At the PET-OMat-S (machine-learned potential) level, Cd2AsBr (P3m1) shows a second-order elastic constant C<sub>44</sub> of 5.15 GPa, a VRH Poisson's ratio of 0.314, an aggregate compressional wave velocity V<sub>P</sub> of 2.631 km/s, a speed of sound (shear waves, polycrystal) of 1.370 km/s and a θ<sub>D</sub> from elastic constants of 142.0 K.
At the PET-OMat-S (machine-learned potential) level, Mn<sub>6</sub>AlSn (P-6m2) (remark: not the ground state) shows a second-order elastic constant C<sub>44</sub> of 51.84 GPa, a VRH Poisson's ratio of 0.249, an aggregate compressional wave velocity V<sub>P</sub> of 4.737 km/s, a speed of sound (shear waves, polycrystal) of 2.738 km/s and a θ<sub>D</sub> from elastic constants of 382.0 K.
According to PET-OMat-S (machine-learned potential), KSnAs (P6<sub>3</sub>mc) has a second-order elastic constant C<sub>44</sub> of 13.21 GPa, a VRH Poisson's ratio of 0.245, an aggregate compressional wave velocity V<sub>P</sub> of 3.290 km/s, a speed of sound (shear waves, polycrystal) of 1.913 km/s and a θ<sub>D</sub> from elastic constants of 197.4 K.
According to GGA-PBE, δ-VN has a second-order elastic constant C<sub>44</sub> of 124.5 GPa, a VRH Poisson's ratio of 0.285, an aggregate compressional wave velocity V<sub>P</sub> of 9.258 km/s, a speed of sound (shear waves, polycrystal) of 5.074 km/s and a θ<sub>D</sub> from elastic constants of 818.1 K. In experiments on it, the Debye temperature is 420 K (B1, calorimetric, computed per mole of metal atoms, not per mole of all atoms, low-temperature specific heat). In experiments on VN (Fm-3m), the C44 is 133 GPa (film, line-focus acoustic microscopy) and the Poisson's ratio is 0.256 (film, VRH average of measured elastic constants).
At the MACE-MPA-0 (machine-learned potential) level, YSb<sub>5</sub>O<sub>12</sub> (R-3m) shows a second-order elastic constant C<sub>44</sub> of 37.40 GPa, a VRH Poisson's ratio of 0.272, an aggregate compressional wave velocity V<sub>P</sub> of 5.285 km/s, a speed of sound (shear waves, polycrystal) of 2.959 km/s and a θ<sub>D</sub> from elastic constants of 405.1 K.
At the PET-OMat-S+D3(BJ) (machine-learned potential) level, ZrSSe (P3m1) shows a second-order elastic constant C<sub>44</sub> of 15.30 GPa and a VRH Poisson's ratio of 0.226.
At the MACE-MPA-0 (machine-learned potential) level, Fe<sub>3</sub>Co<sub>2</sub>Cu<sub>7</sub> (P-4m2) shows a second-order elastic constant C<sub>44</sub> of 95.26 GPa, a VRH Poisson's ratio of 0.318, an aggregate compressional wave velocity V<sub>P</sub> of 5.176 km/s, a speed of sound (shear waves, polycrystal) of 2.672 km/s and a θ<sub>D</sub> from elastic constants of 389.7 K.
According to PET-OMat-S+D3(BJ) (machine-learned potential), Cd3ZnS3Se (R3m) has a second-order elastic constant C<sub>44</sub> of 16.49 GPa.
At the GGA-PBE level, ScYN<sub>2</sub> (P4/mmm) shows a second-order elastic constant C<sub>44</sub> of 138.6 GPa.
According to PET-OMat-S (machine-learned potential), Hf<sub>2</sub>Si<sub>2</sub>PI (P4mm) has a second-order elastic constant C<sub>44</sub> of 50.47 GPa.
According to PET-OMAD-S+D3(BJ) (machine-learned potential), CdHgBr<sub>2</sub>I<sub>2</sub> (P-4m2) has a second-order elastic constant C<sub>44</sub> of 6.97 GPa.
According to PET-MAD-S 1.6 (machine-learned potential), TaWMoP3 (P3m1) has a second-order elastic constant C<sub>44</sub> of 149.1 GPa.
According to PET-OMat-S (machine-learned potential), dhcp Al has a second-order elastic constant C<sub>44</sub> of 21.03 GPa.
According to r²SCAN, SnSiO<sub>3</sub> (Pm-3m) has a second-order elastic constant C<sub>44</sub> of 214.4 GPa, a VRH Poisson's ratio of 0.259, an aggregate compressional wave velocity V<sub>P</sub> of 7.887 km/s, a speed of sound (shear waves, polycrystal) of 4.497 km/s and a θ<sub>D</sub> from elastic constants of 691.8 K.
According to RPBE+D3, GeSSe (P3m1) has a second-order elastic constant C<sub>44</sub> of 9.50 GPa.
According to PET-OMat-S (machine-learned potential), Co<sub>2</sub>Pd<sub>2</sub>Ni (R3m) has a second-order elastic constant C<sub>44</sub> of 61.38 GPa, a VRH Poisson's ratio of 0.320, an aggregate compressional wave velocity V<sub>P</sub> of 5.303 km/s, a speed of sound (shear waves, polycrystal) of 2.727 km/s and a θ<sub>D</sub> from elastic constants of 388.5 K.
According to MACE-MPA-0 (machine-learned potential), ZrCo<sub>6</sub>Si<sub>6</sub> (P6/mmm) has a second-order elastic constant C<sub>44</sub> of 90.63 GPa, a VRH Poisson's ratio of 0.277, an aggregate compressional wave velocity V<sub>P</sub> of 7.273 km/s, a speed of sound (shear waves, polycrystal) of 4.038 km/s and a θ<sub>D</sub> from elastic constants of 584.0 K.
According to GGA-PBE, D022 MoAl<sub>3</sub> has a second-order elastic constant C<sub>44</sub> of 92.11 GPa.
According to MACE-MPA-0 (machine-learned potential), ScZnAlO<sub>4</sub> (R3m) has a second-order elastic constant C<sub>44</sub> of 58.72 GPa.
At the MACE-MPA-0 (machine-learned potential) level, ScAlO<sub>3</sub> (R32) shows a second-order elastic constant C<sub>44</sub> of 88.80 GPa.
According to GGA-PBE, AuScZn2 (Fm-3m) has a second-order elastic constant C<sub>44</sub> of 68.56 GPa and a VRH Poisson's ratio of 0.336.
At the MACE-MPA-0 (machine-learned potential) level, Ga<sub>2</sub>AlC<sub>2</sub> (I4/mmm) (remark: doubtful: it relaxed to a cell whose proportions differ from the given one's by over 8%) shows a second-order elastic constant C<sub>44</sub> of 3.52 GPa.
According to EAM (force field), NiAgPt2 (P4/mmm) has a second-order elastic constant C<sub>44</sub> of 94.15 GPa, a VRH Poisson's ratio of 0.362, an aggregate compressional wave velocity V<sub>P</sub> of 4.377 km/s, a speed of sound (shear waves, polycrystal) of 2.038 km/s and a θ<sub>D</sub> from elastic constants of 282.7 K.
According to MACE-MPA-0 (machine-learned potential), Li2MnCoP2 (P-4m2) has a second-order elastic constant C<sub>44</sub> of 35.06 GPa, a VRH Poisson's ratio of 0.245, an aggregate compressional wave velocity V<sub>P</sub> of 5.759 km/s, a speed of sound (shear waves, polycrystal) of 3.349 km/s and a θ<sub>D</sub> from elastic constants of 465.5 K.